| Compound | Symmetry | lab value | Functional | Volume [Å³/atom] |
|---|---|---|---|---|
| Bi2 O2 Se3 Sr2 | C2/m | Bi2 O2 Se3 Sr2 (P21/c): volume 24.33 Å³/atom (295 K, diffraction) | PET-OMAD-S (machine-learned potential) | 24 |
| Ag2 Cu3 | I4/mmm | - | r2SCAN meta-GGA | 14 |
| Ba4 Hf1 O12 Ru1 Sn2 | R-3m | - | DFT (PBEsol) | 15 |
| Au1 La1 Si1 | Cmcm | - | HSE06 hybrid DFT | 23 |